Computed values

intermetallic LaAg in Pm3̄m, cell parameters taken from ScAg by PBEsol → density of states within about 0.2 eV of the Fermi level 0.966 states/eV per atom, mean Fermi velocity 5.974 10⁵ m/s, elastic constant C11 162.1 GPa, elastic constant C12 204.3 GPa, elastic constant C44 59.87 GPa, Drude plasma energy (mean over directions) 7.506 eV
ordered Sn₀.₄Ge₀.₆Se in C2/m, ε_biax = -2% in the (001) plane by PET-OMAD-S (machine-learned potential) → energy relative to the unstrained cell 5.529 meV/atom, mean in-plane stress, positive in tension -1.861 GPa
Li₂GeO₃ in Cmc2₁, ε_biax = -0.5% in the (010) plane by PBE → lattice constant a 9.643 Å, lattice constant b 5.547 Å, lattice constant c 4.907 Å, density 3.404 g/cm³, mean distance to the nearest neighbour 1.823 Å, shortest distance from O to its first shell of neighbours 1.735 Å [experiment: Li2GeO3 (Cmc21): a = 9.634, b = 5.481, c = 4.843 Å (diffraction, on the paper's own axes); unstrained Li2GeO3 (orthorhombic, Cmc21): density 3.53 g/cm³]
Sb2SSeTe in R3m by optB88-vdW → volume 29.4 Å³ per atom